Computed values

MgPdZn2 (space group Fm-3m) / DFT (PBEsol) / mean atomic volume: 14.7 Å^3/atom
HfC (space group #194) / rVV10 / mean atomic volume: 15.1 Å^3/atom
HfZr<sub>3</sub>C<sub>3</sub>N (space group #160) / DFT (PBEsol) / mean atomic volume: 12.4 Å^3/atom
ordered Zr<sub>0.5</sub>Ti<sub>0.5</sub>Si<sub>0.5</sub>Ge<sub>0.5</sub> (space group #47) / DFT (PBEsol) / mean atomic volume: 16.5 Å^3/atom
ScAlSb2 (space group P4/mmm) / DFT (PBEsol) / mean atomic volume: 24.2 Å^3/atom
MoN (space group #194), -3% [0001] uniaxial strain / DFT (PBE) / mean atomic volume: 10.0 Å^3/atom [expt.: unstrained MoN (P63mc): volume = 10.01 Å³/atom (diffraction)]
B2 MgLi (space group #221) / DFT (PBE) / mean atomic volume: 20.6 Å^3/atom
MnCuZnAl (space group #99), 8 GPa / DFT (PBE) / mean atomic volume: 12.4 Å^3/atom